Calculated properties

PET-MAD-S 1.6 (machine-learned potential) predicts that Sn2SeTe (P4/mmm) has a mean atomic volume of 30 Å³ per atom. PBEsol+U gives CaCo2Se4 (Fd-3m) a mean atomic volume of 22 Å³ per atom. LDA (VWN) predicts that HgIn (R-3m) (-2.4% biaxial strain in the (0001) plane) has a computed energy gap of 0.0 eV. As measured, unstrained HgIn (R-3m) has a band gap of 0 eV (a metal, no gap). MACE-MPA-0 (machine-learned potential) gives ScGaGeSiO7 (P1) (-1% isotropic strain within the (001) plane) a mean atomic volume of 12 Å³ per atom. PET-OMAD-S (machine-learned potential) gives Ru4PbSi3 (R3) a K0 of 180 GPa. DFT (PBE) predicts that ZrTi3Si3Ge (Pm) has a mean density of states in a window of roughly ±0.2 eV centred on EF of 0.380 states/eV per atom. DFT (PBEsol) predicts that SrBaHf2O6 (P4/mmm) has an arithmetic mean of the Voigt and Reuss shear moduli of 106.3 GPa, a Hill-averaged Young's modulus of 265.0 GPa, a C11 of 360.1 GPa, a C12 of 82.93 GPa and a C13 of 80.69 GPa. r²SCAN0 predicts that SnCd2F6 (Cmmm) has a computed energy gap of 4.4 eV. DFT (PBEsol) gives cubic perovskite lead metastannate an electron effective mass m* of 0.25 m_e. HSE06@PBE gives rubidium chloride (RbCl) (Pm-3m) (+3.6% strain along [110], no Poisson relaxation) a computed energy gap of 6.2 eV. Experimentally, unstrained RbCl (NaCl type, Fm-3m) has a band gap of 8.2 eV. MACE-MPA-0 (machine-learned potential) predicts that SiSn (F-43m) has an arithmetic mean of the Voigt and Reuss shear moduli of 26.16 GPa, a Hill-averaged Young's modulus of 69.75 GPa, a C11 of 96.03 GPa, a C12 of 56.60 GPa, a C44 of 31.61 GPa and a Poisson's ratio νH in the Hill approximation of 0.333. DFT (PBE) gives Ga3Al2P5 (I-4m2) a lowest zone-centre optic mode frequency (negative when imaginary) of 79.47 1/cm, a relative permittivity εr (electronic contribution, averaged over directions) of 9.580 and a direction-averaged n(0) of 3.095. DFT-LDA gives L10 PdFe (P4/mmm) (no spin) (remark: doubtful: it includes the strain energy of another functional's geometry) an energy difference E − E(FM start) of 601.4 meV per Fe atom. DFT-LDA gives Li5AgCl6 (C2/m) a hole eff. mass (directional harmonic avg.) of 1.614 m_e. DFT (PBE) predicts that Ta2NbCN2 (Cm) (Cm atomic arrangement with 67% mixed pairs) has a mean density of states in a window of roughly ±0.4 eV centred on EF of 0.239 states/eV per atom and a ΔE vs. Pm order of 4.428 meV per atom. DFT (r2SCAN) predicts that Ta4Ru2N3 (C2/m) (+0.75% isotropic strain within the (001) plane) has a distance from ruthenium to the furthest atom in its first coordination sphere of 2.229 Å and a perpendicular strain ε⊥ along the (001) normal of -0.744 %. DFT (PBEsol) predicts that stannite Cu2MnSnS4 (I-42m) (+1% biaxial strain in the (110) plane) has a perpendicular strain ε⊥ along the (110) normal of -0.896 %. DFT (PBE) gives RbCs4Cl3Br2 (P4/mmm) a mean atomic volume of 38 Å³ per atom. DFT-LDA predicts that MgCoGeO4 (Imma) (+0.5% isotropic strain within the (010) plane) has a maximum local spin moment of 2.486 μB. PET-OMat-S (machine-learned potential) gives copper indium diselenide (CuInSe2) (R3m) (under uniaxial strain of -2% in the [11-20] direction) a mean atomic volume of 25 Å³ per atom. As measured, unstrained CuInSe2 (I-42d) has a volume of 24.26 Å³/atom (diffraction). CHGNet 0.3.0 (machine-learned potential) gives Si3Ge5 (P-43m) (under biaxial strain of +1% in the (001) plane, other dimensions fixed) (remark: without LO-TO splitting) an ω_max(Γ) of 209 1/cm. DFT (PBEsol) gives tetragonal lead titanate (P4mm) (under uniaxial strain of -0.8% in the [110] direction) (remark: doubtful) an electron effective mass m* of 0.83 m_e. DFT (PBEsol) gives Pb3SnRu2O9 (P4/mmm) (+4.5% isotropic strain within the (001) plane) a cell parameter a of 4.162 Å, a lattice parameter c of 11.44 Å, a theoretical density of 9.106 g cm⁻³, an average distance from each atom to its closest neighbor of 2.131 Å, a smallest first-neighbour distance of oxygen of 1.804 Å and a distance from oxygen to the furthest atom in its first coordination sphere of 2.082 Å. DFT (PBE) gives wurtzite aluminum nitride (P6_3mc) (-3% isotropic strain within the (11-20) plane) a perpendicular strain ε⊥ along the (11-20) normal of 2.178 %.